DFT results

## rhombohedral Sn2Si3Ge5 [R3m]
GFN1-xTB (tight binding) results
elastic constant C44: 25.62 GPa
Poisson's ratio (Hill average): 0.307
Vickers hardness (empirical estimate): 4.560 GPa

## rhombohedral SnTiCd2O6 [R3]
MACE-MPA-0 (machine-learned potential) results
elastic constant C44: 23.91 GPa

## TaNbSe2Te2 [P-6m2]
PBE+D3(BJ) results
elastic constant C44: 10.70 GPa
Poisson's ratio (Hill average): 0.324

## rhombohedral Zn3Cd2S4Te [R3m]
PET-OMat-S (machine-learned potential) results
elastic constant C44: 18.25 GPa
Poisson's ratio (Hill average): 0.328
longitudinal speed of sound in a polycrystal: 4.178 km/s
transverse speed of sound in a polycrystal: 2.114 km/s
elastic Debye temperature: 244.1 K

## Zr2GeSiO8 [I-4]
SevenNet-l3i5 (machine-learned potential) results
elastic constant C44: 66.01 GPa
Poisson's ratio (Hill average): 0.332
longitudinal speed of sound in a polycrystal: 7.730 km/s
transverse speed of sound in a polycrystal: 3.878 km/s
elastic Debye temperature: 591.4 K

## rhombohedral Sn2S3Te [R-3m]
PET-OMAD-S+D3(BJ) (machine-learned potential) results
elastic constant C44: 26.33 GPa
Poisson's ratio (Hill average): 0.247
longitudinal speed of sound in a polycrystal: 3.770 km/s
transverse speed of sound in a polycrystal: 2.186 km/s
elastic Debye temperature: 251.4 K

## rhombohedral In3ScO6 [R3]
PBEsol results
elastic constant C44: 65.66 GPa
highest zone-centre vibration of the computed cell: 603.5 cm⁻¹
Poisson's ratio (Hill average): 0.328
longitudinal speed of sound in a polycrystal: 6.345 km/s
transverse speed of sound in a polycrystal: 3.210 km/s
elastic Debye temperature: 461.6 K

## hexagonal MoW2NbS8 [P-6m2]
PBE+D3(BJ) results
elastic constant C44: 18.12 GPa
Poisson's ratio (Hill average): 0.224

## tetragonal Pt2GeSi [P4mm]
MACE-MPA-0 (machine-learned potential) results
elastic constant C44: 50.92 GPa
Poisson's ratio (Hill average): 0.352
longitudinal speed of sound in a polycrystal: 4.392 km/s
transverse speed of sound in a polycrystal: 2.100 km/s
elastic Debye temperature: 283.3 K

## rhombohedral RbCsO6Cl2 [R3m]
SevenNet-0 (machine-learned potential) results
elastic constant C44: 4.51 GPa
highest zone-centre vibration of the computed cell: 854.9 cm⁻¹
energy of mixing from RbO3Cl and CsO3Cl in the R3m structure: 2.651 meV/atom
Poisson's ratio (Hill average): 0.327
longitudinal speed of sound in a polycrystal: 2.508 km/s
transverse speed of sound in a polycrystal: 1.273 km/s

## trigonal InCu2ScO4 [P-3m1]
SevenNet-l3i5+D3(BJ) (machine-learned potential) results
elastic constant C44: 17.57 GPa

## hexagonal Al4B4N4AsP3 [P-6m2]
PBE+D3(BJ) results
elastic constant C44: 9.00 GPa
highest zone-centre vibration of the computed cell: 1028 cm⁻¹
energy of mixing from AlBNAs and AlBNP in the P-6m2 structure: -3.355 meV/atom
Poisson's ratio (Hill average): 0.252

## scheelite-type BaWO4 [I41/a]
r2SCAN results
elastic constant C44: 28.53 GPa
Poisson's ratio (Hill average): 0.318
longitudinal speed of sound in a polycrystal: 3.944 km/s
transverse speed of sound in a polycrystal: 2.037 km/s
elastic Debye temperature: 264.9 K

## tetragonal Al6CuPt2 [I4/mmm]
SevenNet-0 (machine-learned potential) results
elastic constant C44: 31.56 GPa

## rhombohedral GaInS2 [R3m]
PET-OMAD-S+D3(BJ) (machine-learned potential) results
elastic constant C44: 14.39 GPa
Poisson's ratio (Hill average): 0.273

## TaW3Se8 [P-6m2]
PBE+D3(BJ) results
elastic constant C44: 19.80 GPa

## trigonal AlGa2PAs2 [P3m1]
PET-OMAD-S (machine-learned potential) results
elastic constant C44: 33.07 GPa

## rhombohedral Pb4TeSe3 [R3m]
LDA results
elastic constant C44: 23.49 GPa
Poisson's ratio (Hill average): 0.298
longitudinal speed of sound in a polycrystal: 2.938 km/s
transverse speed of sound in a polycrystal: 1.575 km/s
elastic Debye temperature: 171.3 K

## trigonal Cd2AsI [P3m1]
LDA results
remark: doubtful
elastic constant C44: 2.99 GPa
Poisson's ratio (Hill average): 0.404

## rhombohedral CuAu6 [R-3m]
EAM (force field) results
elastic constant C44: 20.89 GPa

## Al2CTe [R3m]
PBEsol results
elastic constant C44: 18.96 GPa

## NbSi3C4 [P3m1]
MACE-MPA-0 (machine-learned potential) results
elastic constant C44: 71.80 GPa

## LiNbO3-type MgSiO3
MACE-MPA-0 (machine-learned potential) results
elastic constant C44: 120.3 GPa
Poisson's ratio (Hill average): 0.243
longitudinal speed of sound in a polycrystal: 10.12 km/s
transverse speed of sound in a polycrystal: 5.892 km/s
elastic Debye temperature: 948.0 K
measured: MgSiO3 (Pbca): Poisson's ratio 0.215 (295 K, Voigt-Reuss-Hill average of measured elastic constants); MgSiO3 (bridgmanite, Pnma): transverse speed of sound 6.69 km/s; MgSiO3 (perovskite, Pnma): longitudinal speed of sound 10.7 km/s (300 K); MgSiO3 (phase not stated): Debye temperature 710 K

## rhombohedral LuGaO3 [R3c]
MACE-MPA-0 (machine-learned potential) results
elastic constant C44: 64.46 GPa
highest zone-centre vibration of the computed cell: 615.4 cm⁻¹
Poisson's ratio (Hill average): 0.308
longitudinal speed of sound in a polycrystal: 5.351 km/s
transverse speed of sound in a polycrystal: 2.820 km/s
elastic Debye temperature: 414.9 K

## trigonal Cd2SeTe [P3m1]
Stillinger-Weber (force field) results
elastic constant C44: 22.52 GPa
Poisson's ratio (Hill average): 0.281
longitudinal speed of sound in a polycrystal: 3.701 km/s
transverse speed of sound in a polycrystal: 2.042 km/s
elastic Debye temperature: 216.3 K

## rhombohedral VInO3 [R32]
PET-OMat-S (machine-learned potential) results
elastic constant C44: 58.39 GPa

## trigonal AlCuAg [P3m1]
EAM (force field) results
elastic constant C44: 32.80 GPa

## tetragonal Al2AgNiRu [I4mm]
PET-OMat-S (machine-learned potential) results
elastic constant C44: 78.20 GPa
Poisson's ratio (Hill average): 0.291
longitudinal speed of sound in a polycrystal: 5.516 km/s
transverse speed of sound in a polycrystal: 2.993 km/s
elastic Debye temperature: 413.2 K

## tetragonal ZnMg4O5 [I4/mmm]
MACE-MPA-0+D3(BJ) (machine-learned potential) results
elastic constant C44: 123.2 GPa

## Pb4SnSe5 [I4/mmm]
MACE-MPA-0 (machine-learned potential) results
elastic constant C44: 13.05 GPa
Poisson's ratio (Hill average): 0.292
longitudinal speed of sound in a polycrystal: 3.110 km/s
transverse speed of sound in a polycrystal: 1.686 km/s
elastic Debye temperature: 180.9 K

## rhombohedral AlScO3 [R-3]
MACE-MPA-0+D3(BJ) (machine-learned potential) results
elastic constant C44: 102.9 GPa
highest zone-centre vibration of the computed cell: 695.6 cm⁻¹
Poisson's ratio (Hill average): 0.289
longitudinal speed of sound in a polycrystal: 9.216 km/s
transverse speed of sound in a polycrystal: 5.018 km/s
elastic Debye temperature: 771.1 K
measured: AlScO3 (perovskite, Pnma): longitudinal speed of sound 10.08 km/s (isotropic aggregate), transverse speed of sound 5.72 km/s (isotropic aggregate)

## rhombohedral CoMnV2Sb2 [R3m]
PET-OMat-S (machine-learned potential) results
elastic constant C44: 71.32 GPa
Poisson's ratio (Hill average): 0.283
longitudinal speed of sound in a polycrystal: 5.090 km/s
transverse speed of sound in a polycrystal: 2.801 km/s
elastic Debye temperature: 365.2 K